LDA+U gives BaCo2P2O8 (P-3) a largest spin moment on one atom of 2.700 μB.
DFT-PBEsol predicts that β2-Na2UF6 has a largest spin moment on one atom of 1.661 μB.
HSE12s predicts that a (110)-oriented Ag2Cu3F8 surface (C2/m) (slab thickness = 5.1 Å) has a largest spin moment on one atom of 0.871 μB.
PBEsol+SOC predicts that a (100)-oriented CdVO3 surface (Pnma) (slab thickness = 7.1 Å) has a largest spin moment on one atom of 0.930 μB and a largest orbital moment on one atom, in size of 0.015 μB.
BEEF-vdW predicts that Mn2IrGa (P4/mmm) (remark: not the ground state) has a largest spin moment on one atom of 2.475 μB.
r²SCAN+rVV10 predicts that a (11-20)-oriented InMnVF6 surface (P312) (slab thickness = 5.5 Å) has a largest spin moment on one atom of 4.295 μB.
HISS gives a (11-20)-oriented Gd2Tl surface (P63/mmc) (slab thickness = 5.4 Å) (remark: doubtful: the result may have an error that comes from the set-up or the analysis) a largest spin moment on one atom of 7.554 μB.
HSE03 predicts that a Zr-for-vanadium substitution (Zr_V) in paramontroseite VO2 (Pnma) (sublattice concentration 1/8) (remark: doubtful: the cells may differ in a second way, such as a distortion that only some of them made, so their differences needn't come from the stated change) has a largest spin moment on one atom of 1.094 μB.
r²SCAN+rVV10 predicts that CrHfCN (Cm) has a largest spin moment on one atom of 2.380 μB.
r²SCAN+rVV10 gives Rb4IrO4 (I4/m) (remark: not the ground state) a largest spin moment on one atom of 1.368 μB.
DFT (r2SCAN) predicts that Cd2MnSbO6 (C2/m) (remark: not the ground state) has a largest spin moment on one atom of 3.463 μB.
HISS predicts that Sr2CuFeO3S (P4/nmm) has a largest spin moment on one atom of 4.093 μB. When it is measured, the ordered moment is 3.42 μB (for Fe, 1.5 K, neutron powder diffraction).
rVV10 predicts that a sheet of Mn2NiO8 (P-3) (1 layer) has a largest spin moment on one atom of 1.296 μB.
DFT (r2SCAN) gives a (110) film of K2NiO2 (about 11 Å thick, with Co for the outermost Ni) a largest spin moment on one atom of 2.438 μB.
HSEsol gives a (110)-oriented NpO2 surface (Fm-3m) (slab thickness = 9.4 Å) a largest spin moment on one atom of 2.662 μB.
BEEF-vdW gives HoOH (F-43m) a largest spin moment on one atom of 3.815 μB.
DFT-PBEsol gives a (11-20)-oriented BaOsF6 surface (R-3) (slab thickness = 7.5 Å) a largest spin moment on one atom of 1.097 μB.
mBEEF gives a Re-for-Cu substitution (Re_Cu) in chalcopyrite CuBS2 (10% Re doping) (remark: doubtful: differences from other cells or methods may come from unequal k-meshes, smearings or other settings) a largest spin moment on one atom of 1.184 μB.
hybrid DFT (HSE06) predicts that a (001)-oriented LiVSi2O6 pyroxene surface (slab thickness = 9.9 Å) has a largest spin moment on one atom of 1.610 μB.
HLE16 gives a (001)-oriented Mg2CuAs2O8 surface (P-1) (slab thickness = 18.6 Å) a largest spin moment on one atom of 0.511 μB.
DFT (r2SCAN) gives A-type Tb2O3 a largest spin moment on one atom of 5.873 μB.
hybrid DFT (HSE06) predicts that a sheet of MnNiS4 (C2/m) (1 layer) has a largest spin moment on one atom of 3.299 μB.
TASK predicts that Fe2P2O7 (P21/c) has a largest spin moment on one atom of 3.746 μB.
vdW-DF-C09 predicts that Sc2ZnVO6 (P1) has a largest spin moment on one atom of 0.881 μB.
DFT-PBEsol gives zircon-type TmCrO4 a largest spin moment on one atom of 1.522 μB.
GAM predicts that Cu2Ti3O8 (C2/m) (remark: not the ground state) has a largest spin moment on one atom of 0.532 μB.
TM predicts that VOBr2 (Immm) has a largest spin moment on one atom of 1.032 μB.
DFT-PBEsol gives TiVO3 (R3c) a largest spin moment on one atom of 1.648 μB.
HISS gives a (11-20)-oriented CsCrSe2 surface (R-3m) (slab thickness = 9.6 Å) a largest spin moment on one atom of 3.326 μB.
N12-SX gives MgInVCl6 (P312) a largest spin moment on one atom of 1.945 μB.
r²SCAN+SOC gives Cs2NaMnH6 (P-3m1) a largest spin moment on one atom of 2.092 μB and a largest orbital moment on one atom, in size of 0.017 μB.
hybrid DFT (HSE06) predicts that BaMnF6 (R-3m) has a largest spin moment on one atom of 2.674 μB.